- NaMnBi in #129, (110) plane strained biaxially by -0.75%: LDA (remark: doubtful: the result may have an error that comes from the set-up or the analysis) effective mass of electrons 1.23 m_0
- GeSi2O6 in C2, +1% biaxial strain in the (001) plane: mBJ effective mass of electrons 0.65 m_0
- ScInN2 in #123, ε = +3% along [001], all other strain components zero: SevenNet-0 (machine-learned potential) (remark: without LO-TO splitting) highest-frequency Γ mode without LO–TO splitting 406 1/cm
- W2MoO9 in #65: PBE (remark: doubtful) hole effective mass (harmonic mean over directions) 1.751 m_0
- Cu2ZnSnSe4 in I-42m: HSE06 computed lowest direct bandgap 0.616 eV [expt.: Cu2ZnSnSe4 (I-4): band gap = 0.98 eV (powder, diffuse reflectance)]
- HfSe2, two-dimensional structure: LAK ionization energy 6.09 eV
- ZrMoGeSi3 in #38, -1.5% strain applied along the [100] axis: PBEsol volume 14.9 Å^3/atom
- CO2 in #180: mBJ (remark: doubtful) hole effective mass (harmonic mean over directions) 2.371 m_0